DFT results

formula	symmetry	system	measured	method	remark	result
Nb5Te4	I4/m	-	a = 10.231, c = 3.719 Å (diffraction)	DFT (PBEsol)	-	unit cell dimension a 10.28 angstrom; lattice constant c 3.630 angstrom; theoretical density 8.447 g/cm³; ⟨d_NN⟩ 2.778 angstrom; average distance from Nb to its 7 nearest neighbors 2.855 angstrom
Cu6TaNbSe8	I-4m2	Sb at the Se position (next to 3 Cu and 1 Ta), substitution level 1/16	-	r2SCAN+D3(BJ)	doubtful: it includes the strain energy of another functional's geometry	energy of substitution 2.1 eV
WCr4Al	F-43m	Mn substituting for Cr, 1 in 16	-	vdW-DF-C09	doubtful: it includes the strain energy of another functional's geometry	energy of substitution -0.2 eV
Ti4AgCu3Al4	Amm2	-	-	r2SCAN meta-GGA	-	density of electronic states g(E) within roughly 0.4 eV on either side of the Fermi level 0.512 states/eV per atom; near-E_F spin polarization -0.68 %; highest spin moment of any atom 1.214 μ_B
Ta3Nb4N7	I4/mmm	B at the N position (site 4 of 4), doped with 7.14% boron	-	DFT (PBEsol)	-	density of electronic states g(E) within roughly 0.4 eV on either side of the Fermi level 0.399 states/eV per atom
Ga2TeSe	-	neutral Se vacancy in a sheet, supercell size: 32 atoms, reference: pure elements	-	HSE06 hybrid DFT	-	defect formation enthalpy ΔH_f 3.0 eV
HfCoSi(100) surface	P4/nmm	7.4-Å-thick slab	-	HISS	doubtful: it includes the strain energy of another functional's geometry	surface formation energy 2.8 J/m2
Hf3IrAu2Al3	P31m	neutral Hf-on-Au antisite, 27-atom cell	-	r2SCAN meta-GGA	-	density of electronic states g(E) within roughly 0.4 eV on either side of the Fermi level 0.509 states/eV per atom
Hf4Co7Ge6	Im-3m	In substituting for Hf, 1 in 8	-	PET-OMat-S (machine-learned potential)	-	energy of substitution 2.5 eV
CaIr2Al9	P6/mmm	Cu at the Ir position, doped with 16.7% copper	-	HISS	-	density of electronic states g(E) within roughly 0.4 eV on either side of the Fermi level 0.195 states/eV per atom
Nb2V2N5	Cm	-	-	AM05	doubtful: it includes the strain energy of another functional's geometry	ΔH_mix relative to Nb4N5 (I4/m) and V4N5 (I4/m) 39.53 meV/atom
Cu4Ga3AlSe8	P1	neutral Se vacancy (site 7 of 8), simulation box of 32 atoms	-	MVS	-	calculated widest DOS gap near the Fermi level E_F 1.454 eV; calculated energy gap between occupied and unoccupied states 1.454 eV
MgZrTiO5	Cmc21	-	-	LDA+U	-	calculated widest DOS gap near the Fermi level E_F 3.668 eV; calculated energy gap between occupied and unoccupied states 3.668 eV
CuIn5	I4/mcm	Au at the Cu position, substitution level 1/4	-	DFT (PBEsol)	-	density of electronic states g(E) within roughly 0.4 eV on either side of the Fermi level 0.386 states/eV per atom
Cu2GeSe3(100) surface	Cmc21	11.7-Å-thick slab	bulk Cu2GeSe3 (tetragonal): band gap 0.79 eV (77 K, photoconductivity)	HSE06 hybrid DFT	-	calculated energy gap 1.4 eV
CoAuCuSn3(10-10) surface	P-3m1	10.6-Å-thick slab	-	HSE06 hybrid DFT	-	density of electronic states g(E) within roughly 0.2 eV on either side of the Fermi level 0.411 states/eV per atom
Cs2Al2P2S(010) surface	C2/m	9.9-Å-thick slab	-	TASK	-	E_vac − E_CBM 0.8 eV
Au5Cu3Sn8	P3m1	Pb at the Sn position (site 6 of 8), substitution level 1/24	-	r2SCAN+SOC	-	density of electronic states g(E) within roughly 0.4 eV on either side of the Fermi level 0.331 states/eV per atom
Y4N2Te3(010) surface	C2/m	8.1-Å-thick slab	-	DFT (PBEsol)	-	calculated energy gap 1.1 eV
B2 PdIn	-	W at the In position, substitution level 1/16	-	HISS	-	density of electronic states g(E) within roughly 0.4 eV on either side of the Fermi level 0.341 states/eV per atom
ScHfIrPd	F-43m	-	-	DFT (PBEsol)	-	mean atomic volume 17 A^3/atom
Ba2YO3F	P4/nmm	Sr at the Ba position (5-fold site), substitution level 1/8	-	DFT-LDA	doubtful: it includes the strain energy of another functional's geometry	energy of substitution 0.1 eV
Cs2AuMnBr6	I4/mmm	(100) surface, 7.7 Å film	-	DFT (PBEsol)	-	valence band maximum below the vacuum level 6.2 eV
Sc4PtZn2Ga	R-3m	-	-	HSE06 hybrid DFT	-	density of electronic states g(E) within roughly 0.4 eV on either side of the Fermi level 0.386 states/eV per atom